Simulation summary

Task: estimate the DFT-r2SCAN result for Ra2ScNbO6 (Pma2).
Answer: computed E_gap 2.7 eV

Q: What does DFT-HSE06 give for Rb₂(N₃)I (P4/mbm)?
A: The computed E_gap is 5.3 eV.

Q: What does HSEsol give for Rb₂MgHfS₄ (C2)?
A: The computed E_gap is 4.1 eV.

Task: estimate the DFT-PBE result for YPd₂Ge (Pnma).
Answer: computed E_gap 0.0 eV

Q: What does DFT-HSE06 give for AuSiAs (Cc)?
A: The computed E_gap is 0.8 eV.

Task: estimate the an optimally tuned hybrid with spin-orbit coupling result for Tl2PdCl6 (Fm-3m).
Answer: computed E_gap 2.4 eV

Q: What does DFT-HSE06 give for CaBeO₂ (I4̄2d)?
A: The computed E_gap is 6.7 eV.

Task: estimate the r2SCAN+U result for MnPd₂F₆ (P4₂/mnm).
Answer: computed E_gap 1.5 eV

Task: estimate the HSE06 with spin-orbit coupling result for CsRaBiThO₆ (F4̄3m).
Answer: computed E_gap 2.8 eV

Experimentally, GeO2 (rutile, P42/mnm) has a band gap of 4.6 eV.
Q: What does DFT-HSE06 give for GeO₂ (C2/m)?
A: The computed E_gap is 3.8 eV.

Q: What does DFT-HSE06 give for CaBe(CO₃)₂ (C2)?
A: The computed E_gap is 7.2 eV.

Q: What does DFT-r2SCAN give for ScCuGe (P-6m2)?
A: The computed E_gap is 0.0 eV.

In experiments on MnSe (P63mc), the band gap is 3.5 eV (nanostructure, optical gap).
Q: What does DFT-HSE06 give for γ-MnSe?
A: The computed E_gap is 3.3 eV.

Task: estimate the DD-r2SCANH result for AlV₂BO₈ (C2).
Answer: computed E_gap 6.4 eV

Q: What does DFT-HSE06 give for LuO(IO3) (C2/m)?
A: The computed E_gap is 4.1 eV.

Q: What does DFT-HSE06 give for Rb₃SbS₂F₄ (P3m1)?
A: The computed E_gap is 2.8 eV.